{"formula": "Pb3ZrTi2O9", "sg": "Pm, no. 6", "case": "+0.8% uniaxial strain along [001]", "xc": "GGA-PBEsol", "a-axis lattice constant [Å]": 5.778, "cell length b [Å]": 3.954, "cell length c [Å]": 9.008, "mass density [g/cc]": 7.960, "nearest-neighbor distance averaged over all atoms [Å]": 2.019, "shortest Ti nearest-neighbour distance [Å]": 1.750}
{"formula": "RuNi", "sg": "R-3m, no. 166", "case": "+3% biaxial strain in the (0001) plane", "xc": "r²SCAN", "a-axis lattice constant [Å]": 2.679, "cell length c [Å]": 12.27, "mass density [g/cc]": 10.43, "nearest-neighbor distance averaged over all atoms [Å]": 2.564, "shortest Ru nearest-neighbour distance [Å]": 2.564, "longest Ru bond length in the first coordination shell [Å]": 2.679}
{"formula": "LaLuY2O6", "sg": "Pm, no. 6", "xc": "r²SCAN", "a-axis lattice constant [Å]": 5.870, "cell length b [Å]": 3.672, "cell length c [Å]": 6.528, "mass density [g/cc]": 6.936, "nearest-neighbor distance averaged over all atoms [Å]": 2.262, "cell angle beta (conventional cell) [degrees]": 90.97}
{"formula": "Ti2Nb3CrN6", "sg": "P3m1", "xc": "GGA-PBEsol", "a-axis lattice constant [Å]": 3.020, "cell length c [Å]": 14.82, "mass density [g/cc]": 7.242, "nearest-neighbor distance averaged over all atoms [Å]": 2.118, "shortest Cr nearest-neighbour distance [Å]": 2.057, "longest Cr bond length in the first coordination shell [Å]": 2.061}
{"formula": "α-diplatinum silicide", "lab value": "a = 3.933, c = 5.91 Å, density 16.268 g/cm³ (X-ray)", "xc": "GGA-PBEsol", "a-axis lattice constant [Å]": 3.928, "cell length c [Å]": 5.951, "mass density [g/cc]": 15.13, "nearest-neighbor distance averaged over all atoms [Å]": 2.464, "shortest Pt nearest-neighbour distance [Å]": 2.464, "longest Pt bond length in the first coordination shell [Å]": 2.975}
{"formula": "cubic BZO", "sg": "Pm-3m, no. 221", "lab value": "a = 4.19 Å, density 6.26 g/cm³ (cubic, theoretical (X-ray) density)", "xc": "GGA-PBE", "a-axis lattice constant [Å]": 4.224, "mass density [g/cc]": 6.092, "nearest-neighbor distance averaged over all atoms [Å]": 2.287, "shortest Zr nearest-neighbour distance [Å]": 2.112, "longest Zr bond length in the first coordination shell [Å]": 2.112}
{"formula": "TiNbCl6", "sg": "Fm-3m, no. 225", "case": "at 2 GPa", "xc": "GGA-PBEsol", "a-axis lattice constant [Å]": 9.423, "mass density [g/cc]": 2.806, "nearest-neighbor distance averaged over all atoms [Å]": 2.343, "shortest Cl nearest-neighbour distance [Å]": 2.339, "longest Cl bond length in the first coordination shell [Å]": 2.373, "volumetric change [%]": -3.090}
{"formula": "Fe13Sn3", "sg": "Pm-3m", "xc": "GGA-PBEsol", "a-axis lattice constant [Å]": 5.854, "mass density [g/cc]": 8.959, "nearest-neighbor distance averaged over all atoms [Å]": 2.466, "shortest Sn nearest-neighbour distance [Å]": 2.585, "longest Sn bond length in the first coordination shell [Å]": 2.585}
{"formula": "ordered MoSe0.5Te1.5", "sg": "P3m1, no. 156", "case": "+1.5% uniaxial strain along [11-20]", "xc": "rev-vdW-DF2", "a-axis lattice constant [Å]": 3.480, "cell length c [Å]": 13.75, "mass density [g/cc]": 7.459, "nearest-neighbor distance averaged over all atoms [Å]": 2.668, "shortest Se nearest-neighbour distance [Å]": 2.565, "longest Se bond length in the first coordination shell [Å]": 2.578}
{"formula": "Na2CaFeF7", "sg": "Ima2, no. 46", "xc": "PBE+U", "a-axis lattice constant [Å]": 11.22, "cell length b [Å]": 7.654, "cell length c [Å]": 7.921}
{"formula": "NbMoO5", "sg": "Amm2, no. 38", "case": "at 6 GPa", "xc": "GGA-PBE", "a-axis lattice constant [Å]": 3.791, "cell length b [Å]": 3.826, "cell length c [Å]": 12.87, "mass density [g/cc]": 4.785, "nearest-neighbor distance averaged over all atoms [Å]": 1.893, "shortest O nearest-neighbour distance [Å]": 1.813}
{"formula": "ordered Sn0.5Si0.5O2", "sg": "Cmmm, no. 65", "case": "+1% biaxial strain in the (010) plane", "xc": "GGA-PBE", "a-axis lattice constant [Å]": 6.393, "cell length b [Å]": 6.489, "cell length c [Å]": 3.007, "mass density [g/cc]": 5.612, "nearest-neighbor distance averaged over all atoms [Å]": 1.874, "shortest Si nearest-neighbour distance [Å]": 1.804}